rock-salt ScSb in Fm-3m was studied in r2SCAN+rVV10, where its ΔE_f equals -1.13 eV per atom. Measurements on it find a formation enthalpy of -224 kJ/mol (298 K, direct synthesis calorimetry).